Task: estimate the PBE0@PBE result for a neutral Sb monovacancy in PbSb2O6-type SrSb2O6 [P-31m] (supercell of 27 atoms) (remark: doubtful).
Answer: theoretical widest band gap in the vicinity of the Fermi level 2.336 eV
When undoped SrSb2O6 (P-31m) is measured, the band gap is 5.0 eV (powder, optical).

Task: estimate the LDA result for Br on the Se site (site 6 of 6) in ordered GaTe0.25Se0.75 [P3m1] (site fraction 1/18) (remark: doubtful).
Answer: total spin magnetic moment of the cell 0.000 μB and highest spin magnetic moment among all atomic sites 0.000 μB

Task: estimate the AM05 result for MgCd4HgSe3S3 [Cm].
Answer: average volume per atom 27 Å³/atom

Q: What does GGA-PBEsol give for the (11-20) surface plane of ordered W0.5Mo0.5N [P3m1] (film thickness 5.8 Å)?
A: The mean NN distance is 1.953 Å, the geometric slab thickness excluding atomic radii is 4.639 Å and the shortest interatomic distance d_min is 1.914 Å.

Q: What does HSEsol give for geikielite (MgTiO3) [R-3]?
A: The theoretical Eg is 5.3 eV.
Experimentally, it has a band gap of 3.7 eV (298 K).

Q: What does SCAN give for Sc on the Ti site in SrTiO3 [P4mm] (doped with 25% scandium) (remark: doubtful: the moment doesn't fit the electron count, so bands are partly filled on this k-mesh)?
A: The total spin magnetic moment of the cell is 0.720 μB and the highest spin magnetic moment among all atomic sites is 0.066 μB.

Q: What does HSE06@PBE give for a two-dimensional structure of ordered WS1.5Se0.5 [Cm] (1-layer slab) (remark: doubtful)?
A: The conduction band minimum below the vacuum level is 3.6 eV.

Task: estimate the r2SCAN+D3(BJ) result for a two-dimensional structure of ordered InTe0.25Se0.25S0.5 [Cm] (2-layer) (remark: doubtful).
Answer: conduction band minimum below the vacuum level 4.1 eV

Q: What does r2SCAN+D3(BJ) give for ZrSn3S8 [P-3m1]?
A: The ρ is 4.233 g/cm^3, the mean NN distance is 2.570 Å, the length of lattice vector a is 7.334 Å, the lattice parameter c is 5.926 Å and the mean nearest-neighbour (NN) distance of sulfur for a coordination number of 3 is 2.574 Å.

Q: What does GGA-PBEsol give for the (100) surface of MnFeCo [I4mm] (7.0 Å film)?
A: The magnetic moment per atom is 2.2 μB/atom.

Task: estimate the GGA-PBE result for ordered Ta1.5Nb1.5Sn [Pmm2].
Answer: theoretical Eg 0.0 eV

Task: estimate the PBE+D3 result for the (0001) surface plane of beta-Sn3N4 (film thickness 6.9 Å).
Answer: ionization energy 5.8 eV
In experiments on Sn3N4 (Fd-3m), the ionisation energy is 5.9 eV (film).

Q: What does r²SCAN give for Al on the Au site in CoAuCuIn [F-43m] (doped with 25% aluminum)?
A: The DOS near EF (about ±0.4 eV) is 0.458 states/eV per atom and the total spin magnetic moment of the cell is 5.653 μB.

Q: What does MACE-MPA-0 (machine-learned potential) give for NbNiSi [P42/mmc]?
A: The lowest optical phonon frequency at Γ (imaginary shown as negative) is 12.99 cm^-1.

Task: estimate the GGA-PBE result for the (10-10) surface of w-BN [P63mc] (4.4 Å film) (remark: doubtful: it includes the strain energy of another functional's geometry).
Answer: surface formation energy -0.4 J m-2

Q: What does GGA-PBEsol give for SrEuTi2O6 [Fm-3m] (remark: doubtful: the cell and its end members may not have kept one structure)?
A: The energy relative to the composition-weighted average of SrTiO3 and EuTiO3 in their Pm-3m forms is -3.105 meV atom⁻¹.